compound	space group	system	method	theoretical energy gap [eV]	experimental value
trigonal NPPbZn	P3m1, #156	(112̄0) surface, film 5.7 angstroms in thickness	rVV10	0.00	-
triclinic Cd₁₂S₁₀SeTe	P1, #1	-	HSE06@PBE	1.57	-
orthorhombic O₅TiW	Pmn2₁, #31	(100) surface, film 7.6 angstroms in thickness	PBE	2.22	-
cubic calcium titanium oxide	-	-	r2SCAN0	4.53	CaTiO3 (Pnma): band gap = 3.4 eV
Cu₂Ni	-	(010) surface slab, film thickness ~11 Å	LDA	0.00	-
orthorhombic tridymite (SiO2)	C2221	(110) surface, 8.7 Å film	PBEsol	5.12	bulk SiO2 (quartz, P3121): band gap = 9.0 eV (approximate)
BaSrMgWO6	F-43m	-	HSE06@PBE	4.62	-
tetragonal As₂CsZr₂	I4/mmm, #139	-	PBE	0.00	-
rhombohedral BiO₆Sc₂Ti	R3, #146	-	HSE06	0.96	-
trigonal CuS₂Sc	P3m1, #156	-	PBE	0.88	band gap = 2.05 eV (powder, diffuse reflection spectroscopy)
monoclinic ordered Sn₀.₅Si₀.₅O₂	P2₁, #4	-	PBEsol	2.42	-
AlBN₂	-	2D sheet	HSE06@PBE	4.60	-
YNbO4	P2/c	(010) surface, 10.8 Å film	HSE06	4.74	bulk YNbO4 (C2/c): band gap = 4.1 eV (powder, absorption edge and luminescence excitation)
rhombohedral Al₂GaO₆Sc	R3, #146	-	HSE06	6.66	-
orthorhombic Ni₃Sb	Pmmn, #59	(100) surface, film 4.3 angstroms in thickness	PBE	0.00	-
cubic cesium iodide	Fm3̄m, #225	(110) surface, film 5.4 angstroms in thickness	SCAN	4.49	bulk CsI (Pm-3m): band gap = 6.2 eV